1. TiP-type MoC: r2SCAN+D3 elastic stiffness c33 502 GPa, elastic stiffness c44 160 GPa, elastic stiffness c66 192 GPa
2. H-form P4O10: vdW-DF-cx formation energy per atom -2.0 eV atom⁻¹; vs experiment: formation enthalpy -713.2 kcal/mol, or -2.209 eV/atom (hexagonal (H form), 298 K)
3. CrB-type NbB (space group Cmcm): HSE06+D3 ΘD 823 K; vs experiment: Debye temperature 566 K (0 K)
4. PtS (space group P42/mmc): RPBE calculated smallest direct gap 0.38 eV; vs experiment: band gap 0.64 eV (thermal gap)
5. A-type La2O3: revPBE+D3 lattice parameter a 3.923 angstrom, lattice parameter c 6.101 angstrom; vs experiment: a = 3.937, c = 6.13 Å (hexagonal)
6. CdBi2S4 (space group C2/m): r²SCAN volume 25 A^3/atom
7. marcasite-type RuSb2, structure relaxed at the r²SCAN level: DD-r2SCANH (remark: without spin–orbit coupling, which may invert its bands) calculated VBM–CBM gap 0.3 eV; vs experiment: band gap 0.29 eV (orthorhombic marcasite-type, single crystal, electrical resistivity)
8. scheelite-type MoSrO4: GGA-PBEsol electronic dielectric constant 3.75
9. monoclinic ZnAs2: revPBE volume 25 A^3/atom; vs experiment: volume 23.29 Å³/atom (diffraction)
10. KYbW2O8 (space group C2/c): optB88-vdW formation energy per atom -2.7 eV atom⁻¹
11. wurtzite-stannite CdCu2SiS4: RPBE formation energy per atom -0.5 eV atom⁻¹
12. diamond-cubic Ge: B3LYP lattice parameter a 5.768 angstrom; vs experiment: a = 5.658 Å (diamond, table headed low temperature)